Simulation summary

With PBEsol, we obtain for tetragonal cesium potassium fluoride CsKF2 in P4/mmm, no. 123 a bulk modulus B0 of 28 GPa.
Calculations on MgO in Fm-3m (+2% biaxial strain in the (111) plane, other dimensions held) with PBE yield an energy relative to the unstrained structure of 9.001 meV atom⁻¹ and a half-trace of the in-plane stress tensor (compression negative) of 7.145 GPa.
With PBEsol, we obtain for tetragonal BAl2AsSb2 in I-4m2, no. 119 a bulk modulus B0 of 72 GPa.
With r²SCAN, we obtain for trigonal tantalum tungsten molybdenum phosphide TaWMoP3 in P3m1, no. 156 (remark: without LO-TO splitting) a maximum zone-center phonon frequency (no LO-TO splitting) of 428 cm⁻¹.
Calculations on AlVC2 in R-3m with PBEsol yield a DOS near EF (about ±0.2 eV) of 0.254 states/eV per atom, an average vF of 5.276 10⁵ m/s, a G_VRH of 153.0 GPa, a Hill-averaged Young's modulus of 383.6 GPa, a c11 of 492.3 GPa and a c12 of 132.6 GPa.
Experiment gives LuPd2Sn (Fm-3m) a Debye temperature of 246 K (cubic L21 Heusler, ceramic, calorimetric, relaxation calorimetry). With PBEsol, we obtain for LuPd2Sn in Fm-3m a c44 of 48.68 GPa, an isotropic Poisson ratio (VRH) of 0.389, a polycrystalline longitudinal elastic wave velocity vl of 3.892 km/s, a S-wave velocity of the polycrystalline material of 1.659 km/s and a Debye temperature from elastic constants of 212.4 K.
In the lab, NbO (cubic, Pm-3m) at ambient pressure shows a density of 7.3 g/cm³ (theoretical density). In the lab, NbO (vacancy-ordered rocksalt (NbO), Pm-3m) at ambient pressure shows a = 4.21 Å. With PBEsol, we obtain for cubic niobium oxide NbO in Pm-3m, no. 221 (under an applied pressure of 1.5 GPa) a unit cell dimension a of 4.180 Å, a density of 7.426 g/cc, a mean NN distance of 2.090 Å, a shortest O–X distance (X in the first shell) of 2.090 Å, a distance from O to its farthest first-shell neighbor of 2.090 Å and a volume strain εV of -0.566 %.
Calculations on tetragonal NiAgIr2 intermetallic in P4/mmm, no. 123 with PET-OMat-S (machine-learned potential) yield a minimum optical phonon frequency ω_min at the Γ point (imaginary modes negative) of 94.46 cm⁻¹.
Calculations on cubic Pt3Au intermetallic in Pm-3m, no. 221 with PET-OMAD-S (machine-learned potential) yield a bulk modulus B0 of 239 GPa.
When unstrained BN (cubic, F-43m) is measured, the Poisson's ratio is 0.15 and the longitudinal speed of sound is 16365 m/s (polycrystal, sintered single-phase compact). When unstrained BN (cubic, zinc blende, F-43m) is measured, the Debye temperature is 1730 K. When unstrained BN (zinc blende, F-43m) is measured, the transverse speed of sound is 11200 m/s (orientational average, inelastic X-ray scattering). Calculations on zinc-blende BN ((111) biaxial strain, ε = -2%) with PBEsol yield an isotropic Poisson ratio (VRH) of 0.142, a polycrystalline longitudinal elastic wave velocity vl of 16.49 km/s, a S-wave velocity of the polycrystalline material of 10.65 km/s and a Debye temperature from elastic constants of 1953 K.
With PBE, we obtain for rock-salt HfC a cell volume per atom of 13 Å³ per atom.
With TPSS, we obtain for tetragonal osmium selenide OsSe2 in P4_2/mnm, no. 136 a DOS near EF (about ±0.2 eV) of 0.352 states/eV per atom.
With LDA, we obtain for B20 TcSi a DOS near EF (about ±0.2 eV) of 0.700 states/eV per atom.
Calculations on NbAlN2 in P3m1 with PBEsol yield a cell volume per atom of 12 Å³ per atom.
Experimentally, V3Sn (Pm-3n) has a = 4.94 Å (powder). Calculations on A15 V3Sn with PBEsol yield a density of 7.665 g/cc, a mean NN distance of 2.522 Å, a unit cell dimension a of 4.900 Å and an avg. NN distance at the Sn site (12 neighbors) of 2.739 Å.
Calculations on IrO2 in P42/mnm (at 3 GPa) with r²SCAN yield a ρλ along the c-axis of 16.02 10⁻¹⁶ Ω m².